Calculated properties

When hafnium carbide [R3m] is calculated with DFT-PBEsol, the unit-cell parameter a is 3.600 Å, the unit-cell parameter c is 90.72 Å, the volumetric mass density is 10.25 g/cm³, the avg. NN distance r_NN is 2.148 Å, the minimum first-shell distance around C is 2.120 Å and the maximum first-shell C–neighbour separation r_max is 2.182 Å. Experimentally, HfC (Fm-3m) has a density of 12.7 g/cm³ (ceramic, 298 K). We ran DFT-r2SCAN on AgCuSn [I4mm] and found that its unit-cell parameter a is 3.564 Å, its unit-cell parameter c is 8.393 Å, its volumetric mass density is 9.039 g/cm³, its avg. NN distance r_NN is 2.757 Å, its minimum first-shell distance around Sn is 2.739 Å and its maximum first-shell Sn–neighbour separation r_max is 2.911 Å. We ran DFT-PBE on LiAgSn2 [P-3m1] (at 0.5 GPa) and found that its unit-cell parameter a is 4.426 Å, its unit-cell parameter c is 5.408 Å, its volumetric mass density is 6.374 g/cm³, its avg. NN distance r_NN is 2.768 Å, its minimum first-shell distance around Ag is 2.704 Å and its maximum first-shell Ag–neighbour separation r_max is 2.833 Å. When ordered ZnSe0.25Te0.75 [R3m] (-1.5% [0001] uniaxial strain) is calculated with DFT-PBE, the unit-cell parameter a is 4.314 Å, the unit-cell parameter c is 41.40 Å, the volumetric mass density is 5.400 g/cm³, the avg. NN distance r_NN is 2.595 Å, the minimum first-shell distance around Zn is 2.472 Å and the maximum first-shell Zn–neighbour separation r_max is 2.657 Å. We ran DFT-PBE on Y2ZrN2S2 [P-6m2] and found that its unit-cell parameter a is 3.611 Å, its unit-cell parameter c is 11.72 Å, its volumetric mass density is 4.534 g/cm³ and its avg. NN distance r_NN is 2.461 Å. When Sc4PdGe8 [Pmm2] (under an applied pressure of 5 GPa) is calculated with DFT-PBEsol, the unit-cell parameter a is 3.764 Å, the lattice parameter b is 3.792 Å, the unit-cell parameter c is 15.43 Å, the volumetric mass density is 6.540 g/cm³, the avg. NN distance r_NN is 2.593 Å and the d_avg (Sc site to first-shell neighbours) is 2.935 Å. When Be4Se3S [P-43m] (-1% biaxial strain in the (111) plane) is calculated with DFT-PBE, the unit-cell parameter a is 5.078 Å, the volumetric mass density is 3.868 g/cm³, the avg. NN distance r_NN is 2.165 Å, the minimum first-shell distance around S is 2.131 Å, the maximum first-shell S–neighbour separation r_max is 2.147 Å and the strain component in the direction normal to (111) is 0.382 %. When sodium tellurite [Pma2] is calculated with DFT-PBEsol, the unit-cell parameter a is 10.60 Å, the lattice parameter b is 4.821 Å, the unit-cell parameter c is 3.707 Å, the volumetric mass density is 3.886 g/cm³, the avg. NN distance r_NN is 2.032 Å and the minimum first-shell distance around Na is 2.283 Å. When ordered Zr0.75Hf0.25O2 [R-3m] (under an applied pressure of 20 GPa) is calculated with DFT-PBEsol, the unit-cell parameter a is 3.496 Å, the unit-cell parameter c is 34.25 Å, the volumetric mass density is 7.974 g/cm³, the avg. NN distance r_NN is 2.135 Å, the minimum first-shell distance around Zr is 2.142 Å and the maximum first-shell Zr–neighbour separation r_max is 2.149 Å. We ran DFT-PBEsol on Ag2NiSn [P4/nmm] (+3% biaxial strain in the (110) plane) and found that its unit-cell parameter a is 4.151 Å, its unit-cell parameter c is 7.712 Å, its volumetric mass density is 9.842 g/cm³, its avg. NN distance r_NN is 2.703 Å, its minimum first-shell distance around Ni is 2.616 Å and its maximum first-shell Ni–neighbour separation r_max is 3.025 Å. We ran DFT-PBE on Heusler FeCo2Ge [Fm-3m] and found that its unit-cell parameter a is 5.735 Å, its volumetric mass density is 8.674 g/cm³, its avg. NN distance r_NN is 2.483 Å, its minimum first-shell distance around Ge is 2.483 Å and its maximum first-shell Ge–neighbour separation r_max is 2.483 Å. Measurements on it find a = 5.738 Å (298 K). When CsAgF3 [I4/mcm] ((001) plane strained biaxially by +0.8%) is calculated with DFT-r2SCAN, the unit-cell parameter a is 6.385 Å, the unit-cell parameter c is 8.666 Å, the volumetric mass density is 5.599 g/cm³, the avg. NN distance r_NN is 2.317 Å, the minimum first-shell distance around Cs is 3.133 Å and the maximum first-shell Cs–neighbour separation r_max is 3.192 Å. As measured, unstrained CsAgF3 (I4/mcm) has a = 6.489, c = 8.52 Å (powder, X-ray diffraction). We ran PBE+D3(BJ) on BaZrTe6 [Amm2] ((001) plane strained biaxially by -0.75%) and found that its unit-cell parameter a is 4.268 Å, its lattice parameter b is 4.282 Å, its unit-cell parameter c is 26.14 Å, its volumetric mass density is 6.911 g/cm³, its avg. NN distance r_NN is 3.065 Å and its minimum first-shell distance around Zr is 2.934 Å. We ran DFT-PBEsol on LaNiGa2 [Cmmm] (at 3 GPa) and found that its unit-cell parameter a is 4.160 Å, its lattice parameter b is 17.30 Å, its unit-cell parameter c is 4.133 Å, its volumetric mass density is 7.527 g/cm³, its avg. NN distance r_NN is 2.582 Å and its minimum first-shell distance around La is 3.162 Å. We ran PBE+D3(BJ) on Cu2SbBr [P3m1] (at 0.5 GPa) and found that its unit-cell parameter a is 3.988 Å, its unit-cell parameter c is 20.03 Å, its volumetric mass density is 5.936 g/cm³, its avg. NN distance r_NN is 2.454 Å, its minimum first-shell distance around Cu is 2.376 Å and its maximum first-shell Cu–neighbour separation r_max is 2.989 Å. When CoIrNi2Si8 [R-3m] (-2% uniaxial strain along [0001]) is calculated with DFT-PBEsol, the unit-cell parameter a is 3.861 Å, the unit-cell parameter c is 37.06 Å, the volumetric mass density is 6.174 g/cm³, the avg. NN distance r_NN is 2.304 Å, the minimum first-shell distance around Ni is 2.294 Å and the maximum first-shell Ni–neighbour separation r_max is 2.351 Å. We ran PBE+U on ErGd4Re2C7 [Cmmm] and found that its unit-cell parameter a is 7.973 Å, its lattice parameter b is 14.79 Å and its unit-cell parameter c is 3.460 Å. When Pb3SnTi2O9 [Pmm2] (+1.2% biaxial strain in the (010) plane) is calculated with DFT-PBE, the unit-cell parameter a is 3.912 Å, the lattice parameter b is 11.49 Å, the unit-cell parameter c is 4.951 Å, the volumetric mass density is 7.314 g/cm³, the avg. NN distance r_NN is 2.026 Å and the minimum first-shell distance around Pb is 2.468 Å. We ran DFT-PBEsol on Ge2Si9C [P3m1] ((0001) plane strained biaxially by -0.8%) and found that its unit-cell parameter a is 3.720 Å, its unit-cell parameter c is 18.73 Å, its volumetric mass density is 3.032 g/cm³, its avg. NN distance r_NN is 2.243 Å, its minimum first-shell distance around Si is 1.921 Å and its maximum first-shell Si–neighbour separation r_max is 2.423 Å. When ordered Na0.25Li0.75FeO2 [P-1] is calculated with PBE+U, the unit-cell parameter a is 5.200 Å, the lattice parameter b is 5.320 Å and the unit-cell parameter c is 6.025 Å. We ran rev-vdW-DF2 on BaGeF4 [P4/nmm] and found that its unit-cell parameter a is 4.299 Å, its unit-cell parameter c is 10.40 Å, its volumetric mass density is 4.942 g/cm³ and its avg. NN distance r_NN is 2.248 Å. When potassium triselenide [Cmc21] is calculated with DFT-PBEsol, the unit-cell parameter a is 7.474 Å, the lattice parameter b is 10.49 Å, the unit-cell parameter c is 7.460 Å, the volumetric mass density is 3.578 g/cm³ and the avg. NN distance r_NN is 2.764 Å. Measurements on it find a = 7.692, b = 10.408, c = 7.717 Å (diffraction, on the paper's own axes) and a density of 3.31 g/cm³ (directly measured, not X-ray density). When CrMnSe2 [P-3m1] (under an applied pressure of 2.5 GPa) is calculated with DFT-PBE (remark: not the ground state), the unit-cell parameter a is 3.757 Å, the unit-cell parameter c is 5.821 Å, the volumetric mass density is 6.183 g/cm³, the avg. NN distance r_NN is 2.598 Å, the minimum first-shell distance around Cr is 2.583 Å and the maximum first-shell Cr–neighbour separation r_max is 2.910 Å. When Cd2ZnS3 [C2] is calculated with DFT-PBEsol, the unit-cell parameter a is 12.68 Å, the lattice parameter b is 5.649 Å, the unit-cell parameter c is 8.012 Å, the volumetric mass density is 4.719 g/cm³, the avg. NN distance r_NN is 2.391 Å and the angle β between the conventional lattice vectors a and c is 108.7 deg.